Ca7MgSi8Te8O48 (#149); r2SCANh; formation energy from the elements -2.29 eV/atom
Zr2Co3Si5 (Ibam), (011) surface; r2SCAN; electron work function 4.37 eV
Cu8Ga7NbO16 (#1); HSE06; calculated electronic band gap 1.92 eV
YRhO3 (Pnma), neutral O vacancy; r2SCAN; change in net spin moment caused by a single vacancy 0.00 μB
Li4TaO5 (#87); r2SCAN; total magnetic moment per atom 0.10 Bohr magnetons per atom
HfFeAl (#63); r2SCAN; ρ_calc 9.21 g/cc; energy above the convex hull of competing phases 7 meV atom⁻¹; atomization energy per atom 5.27 eV/atom; density of states at the Fermi level 0.40 per eV per atom
Mo3N2 (#12), neutral N vacancy, N-rich; r2SCAN; formation enthalpy 1.11 eV
NbWSe4 (#6); r2SCAN+rVV10; maximum local moment m_max 0.24 μB; μ_0M_s 0.00 T; magnitude of the spin polarisation of the Fermi-level density of states 0.00 %; energy change from FM to the most stable non-FM ordering -7 meV per magnetic atom
Cd3ZnSe4 (#215); r2SCAN; total magnetic moment per atom 0.00 Bohr magnetons per atom
SO2 (Aea2), (111) surface; r2SCAN+rVV10 (remark: may be polar); γ_surf 0.25 J m⁻²
Ba2CuO2I (P21/m); r2SCAN+rVV10; ρ_calc 4.94 g/cc; energy above the convex hull of competing phases 8 meV atom⁻¹; atomization energy per atom 4.78 eV/atom
CaMnSiO4 (#62); HSE06; calculated lowest direct bandgap 4.24 eV; ρ_calc 3.46 g/cc; energy above the convex hull of competing phases -20 meV atom⁻¹ [experiment: density = 3.465 g/cm³ (glaucochroite (olivine), calculated from X-ray cell)]
Al2VO5 (Cmcm), double counting: following, kelvin: 600; PBEsol+DMFT at 600 K; smaller of the magnetic-ion shares of the valence and conduction band edge states in DMFT, taken as 0 when no gap exists or a wide band sets it 82 %
LiCuIn2S4 (#82); r2SCAN; ρ_calc 4.06 g/cc; energy above the convex hull of competing phases 4 meV atom⁻¹; atomization energy per atom 3.63 eV/atom
LiSc(CN2)2 (Pbcn), (010) surface; r2SCAN+rVV10; γ_surf 0.84 J m⁻²
Bi7MoSb24S48 (Cm); r2SCAN+rVV10; modulus of elasticity in shear 16 GPa; modulus of elasticity 41 GPa
Hf9W4Se (#194); r2SCAN; ρ_calc 14.13 g/cc; energy above the convex hull of competing phases 6 meV atom⁻¹; atomization energy per atom 6.81 eV/atom; density of states at the Fermi level 0.73 per eV per atom
Pb3(BO3)2 (P-1); r2SCAN+rVV10; formation energy from the elements -1.90 eV/atom
ZrAu2 (#139); r2SCAN; formation energy from the elements -0.64 eV/atom
Rh2As (1 0 1) surface (#62); r2SCAN; γ_surf 1.50 J m⁻²
TlHP2O7 (#14); HSE06; calculated electronic band gap 3.92 eV
CrO2F2 (#14); r2SCAN+rVV10; average volume per atom 12.2 Å^3/atom [experiment: volume = 12.49 Å³/atom (153 K, diffraction)]
Ag2InGaSe4 (#82), neutral Ag vacancy; r2SCAN+rVV10; change in net spin moment caused by a single vacancy 0.00 μB
Tl16Hg7MoTe16 (#8); r2SCAN+rVV10; ρ_calc 8.46 g/cc; energy above the convex hull of competing phases 98 meV atom⁻¹; atomization energy per atom 2.41 eV/atom
Fe4Co (#139); r2SCAN; total magnetic moment per atom 2.48 Bohr magnetons per atom
Hf5Sn3C (#193); r2SCAN; formation energy from the elements -0.61 eV/atom
Sc2C (#166), no spin; r2SCAN; ρ_calc 3.19 g/cc; atomization energy per atom 5.79 eV/atom; density of states at the Fermi level 0.64 per eV per atom
CaAsS3 (#14); r2SCAN+rVV10; position of the hole polaron level relative to the valence band edge 0.67 eV; stabilisation energy of the self-trapped hole relative to the delocalised hole 0.23 eV
In2Te2Se (Cc); HSE06; calculated electronic band gap 1.69 eV
CdAl4As4S (Cm); r2SCAN; formation energy from the elements -0.67 eV/atom
Tm5Te8 (0 0 1) surface (#12); r2SCAN+rVV10; γ_surf 0.57 J m⁻²
Sr2NbO4 (0 0 1) surface (#139); r2SCAN; γ_surf 0.85 J m⁻²